Calculated properties

Within VASP (PBEsol), As-doped Si with a dopant concentration of 5.7×10¹⁴/cm³ and +0.11% strain is found to have an E_b of 35.3 meV, a square root of the mean-square radius of 3.09 nm and a freeze-out temperature of 58.6 K. Within GGA-PBE, LiScHf2Ge2(100) (space group #115) is found to have a surface energy of 1.53 J/m². Within r²SCAN+rVV10, TlPb2Cl7(100) (space group #12) (terminated at a different atomic plane) is found to have a surface energy of 0.22 J/m². H–Si(O)–S–Si–Cl dimers at +2% strain was studied in VASP (PBE, half hole), where its Si 2p core-level shift of the right atom equals 1.32 eV. Within HSE06 hybrid DFT, BaCu2Te2 (space group Pnma) is found to have a calculated E_g^dir of 1.29 eV. ScOI (space group #166) was studied in HSE06+D3, where its calculated E_g^dir equals 2.79 eV, its mass density equals 5.37 g/cm3 and its formation energy ΔE_cp relative to the most competing phases equals 76 meV/atom. Cs3Sc2I2Cl7 (space group #15) was studied in derived from our DFT code (HSE06), and from the study of self-trapping (r²SCAN+rVV10, with the carrier's self-interaction removed), where its calculated band-gap energy reduced by the depth of the small hole polaron level equals 2.59 eV. MoS2: monolayer MoS2 with 1 Mo, 1 O and 2 H added, structure 06a389 was studied in our DFT code (PBEsol), where its relative energy (starting structure = 0) equals -0.94 eV. Within r2SCAN meta-GGA, perovskite RbCaH3 is found to have an average volume per atom of 18.4 Å^3/atom. Experimentally, it has a volume of 18.80 Å³/atom (diffraction). YAlS3 (space group #62) was studied in r²SCAN+rVV10, where its average volume per atom equals 19.0 Å^3/atom. Within r²SCAN+rVV10, ilmenite-type CuVO3 (space group #148) is found to have a calculated E_gap of 0.70 eV. Na3B2H6(BH4) (space group #6) was studied in r2SCAN meta-GGA, where its E_form equals -0.34 eV per atom. SmOCl (space group P4/nmm) was studied in r2SCAN meta-GGA, where its mass density equals 6.24 g/cm3 and its formation energy ΔE_cp relative to the most competing phases equals -173 meV/atom. NbNiB (space group #63) was studied in r2SCAN meta-GGA, where its mass density equals 8.11 g/cm3, its energy of cohesion equals 6.35 eV per atom and its D(E_F) equals 0.41 per eV per atom. Mg2BiI (space group #122) was studied in r2SCAN meta-GGA, where its mass density equals 4.26 g/cm3, its formation energy ΔE_cp relative to the most competing phases equals 136 meV/atom and its energy of cohesion equals 2.27 eV per atom. Within our DFT code (r²SCAN), carbon in silicon (001) under bismuth at Δμ = −0.89 eV is found to have a surface energy γ of 1.40 J/m², a mean surface stress of 0.0792 N/m, a distance to the nearest phase transition of 0.088 eV and a ΔE_seg of -0.335 eV. Within learned potential, on a structure that it relaxed and DFT didn't, C15b MgCu4Sn(110) is found to have a MLIP adsorption energy E_ads of H at the MLIP-relaxed geometry of -0.23 eV, a ΔE_ads of CH3 (ML potential for both geometry optimisation and energy) of 0.76 eV and a ΔE_ads(H) − ΔE_ads(CH3) (MLIP energies, MLIP-relaxed geometry) of -0.99 eV. Tl2Sr3Pb2F12 (space group Cm) was studied in r2SCAN meta-GGA, where its calculated E_g^dir equals 4.32 eV. Within VASP (PBEsol with hybrid band edges), SnS-based alloy (SnSe fraction: 50%, dopant: Na, doping level: 10^16.4/cm³, growth temp.: 400 °C, anion share: 1) (remark: in holes, at the solubility limit) is found to have a doping limit in cm⁻³ (log10) of 19.90. The (0001) surface of Tl2TiTeO6 (space group R3) was studied in band alignment in G0W0 (on r²SCAN's bands), where its ionisation energy of the most stable surface (G₀W₀) equals 5.79 eV and its electron affinity from one-shot GW equals 2.78 eV. LaCuPb(10-12) (space group #186) was studied in RPBE, where its RPBE-calculated carbon adsorption energy ΔE_C* equals 2.30 eV. The (11-21) surface of NiPtSi (space group P-62m) was studied in BEEF-vdW, on RPBE's structures, where its C adsorption energy (BEEF-vdW) equals 2.53 eV. B-doped diamond (C) grown at 850 °C with a dopant concentration of 10^17.3 cm⁻³ was studied in VASP (PBEsol with hybrid band edges) (remark: in holes, at the solubility limit), where its doping limit in cm⁻³ (log10) equals 15.05. Within r2SCAN meta-GGA, La2LuScO6(010) (space group #12) is found to have a surface energy of 1.22 J/m². Within VASP (PBEsol with hybrid band edges), SnS grown in a hydrogen ambient (10^−2.5 bar, 700 °C, anion share 1) with K at a doping level of 10^20.1 cm⁻³ and given a post-growth anneal at 275 °C (remark: hydrogen from H2 or its compound with the anion, whichever gives it the lower chemical potential) is found to have a log10 p (cm^-3) of 20.15, a log₁₀ of the charge carried by compensating defects in e per cm³ of 16.04 and a chemical-potential supersaturation of 0.0190 eV. Zn5TeSe4 (space group #119) was studied in r²SCAN+rVV10, where its E_form equals -0.76 eV per atom. magnesium-doped CuGaO2 with a dopant concentration of 10^19.65 cm⁻³, grown at 600 °C with anion and copper shares of 0.67 and 1 respectively was studied in HSE06 defect energies in mass-action equilibrium (remark: an upper limit), where its log₁₀ of the charge carried by compensating defects in e per cm³ equals 12. Within GGA-PBE, BaTh2Ir3(010) (space group #63) is found to have a surface energy of 0.16 J/m². Within r2SCAN meta-GGA, the (001) surface of NbIrGe (space group Pnma) is found to have a surface energy of 2.52 J/m². Zr2Pt2In(201) (space group #127) was studied in RPBE, where its RPBE-calculated oxygen adsorption energy ΔE_O* equals -1.54 eV. Within r2SCAN meta-GGA, SrSi4O9 (space group P-6c2) is found to have a calculated E_g^dir of 5.41 eV. SrAu3Ge (space group #129) was studied in GGA-PBE, where its mass density equals 10.93 g/cm3, its formation energy ΔE_cp relative to the most competing phases equals -18 meV/atom, its energy of cohesion equals 3.42 eV per atom and its D(E_F) equals 0.44 per eV per atom.